First-principles data

According to r²SCAN+rVV10, C8H24La2O20P4 in P-1 has a calculated lowest direct bandgap of 4.54 eV. According to HSE06, ordered In0.5Al0.5PSe4 in P222 has a calculated lowest direct bandgap of 2.72 eV and a calculated fundamental gap including spin–orbit effects of 2.67 eV. According to r²SCAN+rVV10, C21H16N2O in Cc has a calculated lowest direct bandgap of 1.70 eV. At the HSE06 level, Br3 Li2 Tl1 in P-4m2 shows a calculated lowest direct bandgap of 4.51 eV, a calculated fundamental gap including spin–orbit effects of 3.82 eV and a calculated spin-orbit-corrected direct band-gap energy of 4.26 eV. At the HSE06 level, C24H40O2 in P-1 shows a calculated lowest direct bandgap of 5.42 eV and a calculated fundamental gap including spin–orbit effects of 5.42 eV. At the HSE06 level, Br6 Cu2 Pu1 in P2_1/c shows a calculated lowest direct bandgap of 1.31 eV. At the HSE06 level, Na3InCl6 in P-31c shows a calculated lowest direct bandgap of 5.40 eV and a calculated fundamental gap including spin–orbit effects of 5.39 eV. According to HSE06, Cd2 Co1 O4 in P2_1/c has a calculated lowest direct bandgap of 1.94 eV. At the HSE06 level, K1 Mn1 Pu1 Se3 in Cmcm shows a calculated lowest direct bandgap of 2.57 eV. According to GW (G₀W₀@r²SCAN), Ba1 F1 S1 in C2/m has a calculated lowest direct bandgap of 4.85 eV, a quasiparticle renormalization factor Z at the VBM of 0.79, a Z factor at the conduction band edge of 0.81, a calculated fundamental gap including spin–orbit effects of 4.82 eV and a calculated spin-orbit-corrected direct band-gap energy of 4.84 eV. Experimentally, Ba1 F1 S1 (C2/m) has a band gap of 2.7 eV (optical reflectance). At the HSE06 level, NaEu(C2O4)(SO3)·3H2O in P-1 shows a calculated lowest direct bandgap of 2.22 eV. According to HSE06, Ac2 Na3 Pr1 Te6 in C2/m (remark: 4f levels left out) has a calculated lowest direct bandgap of 2.19 eV, a calculated fundamental gap including spin–orbit effects of 1.82 eV and a calculated spin-orbit-corrected direct band-gap energy of 1.97 eV. At the HSE06 level, K3 N2 O5 Rb1 in Immm shows a calculated lowest direct bandgap of 1.42 eV, a calculated fundamental gap including spin–orbit effects of 1.39 eV and a calculated spin-orbit-corrected direct band-gap energy of 1.42 eV. At the HSE06 level, I6 Mn1 Sn2 in P-31m shows a calculated lowest direct bandgap of 2.67 eV and a calculated fundamental gap including spin–orbit effects of 2.57 eV. At the HSE06 level, F4 Mg1 Mn1 in Cm shows a calculated lowest direct bandgap of 5.94 eV. At the GW (G₀W₀@r²SCAN) level, Al2 Ba1 Te4 in P4/nbm shows a calculated lowest direct bandgap of 2.88 eV, a quasiparticle renormalization factor Z at the VBM of 0.79, a Z factor at the conduction band edge of 0.80, a calculated fundamental gap including spin–orbit effects of 2.63 eV and a calculated spin-orbit-corrected direct band-gap energy of 2.63 eV. According to HSE06, Cl1 Co1 Se1 in P2_1/m has a calculated lowest direct bandgap of 2.47 eV and a calculated fundamental gap including spin–orbit effects of 2.06 eV. According to HSE06, Cu1 Na1 O7 P2 in Cc has a calculated lowest direct bandgap of 2.27 eV and a calculated fundamental gap including spin–orbit effects of 2.19 eV. According to HSE06, HfSnO4 in Cmmm has a calculated lowest direct bandgap of 4.12 eV, a calculated fundamental gap including spin–orbit effects of 4.12 eV and a calculated spin-orbit-corrected direct band-gap energy of 4.12 eV. At the HSE06 level, ordered KI0.5Cl0.5 in R-3m shows a calculated lowest direct bandgap of 4.90 eV, a calculated fundamental gap including spin–orbit effects of 4.56 eV and a calculated spin-orbit-corrected direct band-gap energy of 4.56 eV. At the r2SCAN level, Ag2 Bi1 F5 in Pnma shows a calculated lowest direct bandgap of 3.13 eV and a calculated fundamental gap including spin–orbit effects of 2.78 eV. According to HSE06, Ca2 Mn1 O6 Ta1 in P2_1/m has a calculated lowest direct bandgap of 2.47 eV and a calculated fundamental gap including spin–orbit effects of 2.45 eV. At the HSE06 level, Cr1 Na1 Pa1 S4 in Imma shows a calculated lowest direct bandgap of 0.33 eV. At the HSE06 level, C19H15ClN4O in Cc shows a calculated lowest direct bandgap of 3.58 eV and a calculated fundamental gap including spin–orbit effects of 3.58 eV.